DFT results

PW91 gives monoclinic ordered W<sub>0.5</sub>Mo<sub>0.5</sub>Si<sub>2</sub> (space group #12) ([001], [010] shear strain component = +3%) a calculated band gap of 0.00 eV.
DFT-PBEsol gives rhombohedral elemental tin (space group #148) a density of states within about 0.2 eV of the Fermi level of 0.215 states/eV per atom and an energy relative to the P63/mmc structure of 28.63 meV/atom.
mBJ gives monoclinic Zn<sub>5</sub>HgSe<sub>6</sub> (space group #6) a calculated smallest direct gap of 1.896 eV.
DFT-PBEsol predicts that orthorhombic Co<sub>5</sub>Ru (space group #38) (-3% (100) biaxial strain) has a longest distance from Co to its first shell of neighbours of 2.486 Å and a strain normal to the (100) plane of 1.763 %.
DFT (LDA) predicts that a nanosheet of ordered TiS<sub>0.25</sub>Se<sub>0.25</sub>Te<sub>1.5</sub> has a work function of 5.13 eV.
DFT-PBEsol gives cubic europium(II) titanate (+0.5% (001) biaxial strain) a largest spin moment on one atom of 6.493 μB, an energy relative to the unstrained cell of 0.602 meV/atom and a mean in-plane stress, positive in tension of 1.990 GPa.
HSE06@PBE predicts that rhombohedral AlGaO<sub>3</sub> (space group #167) has a calculated band gap of 4.51 eV. In experiments on AlGaO3 (alloy, R-3c), the band gap is 6.45 eV (film, XPS energy-loss onset).
SevenNet-l3i5 (machine-learned potential) gives EuZnAlP2 (space group P2/m) (remark: doubtful: it relaxed to a cell whose proportions differ from the given one's by over 8%) an energy of formation of -0.74 eV/atom.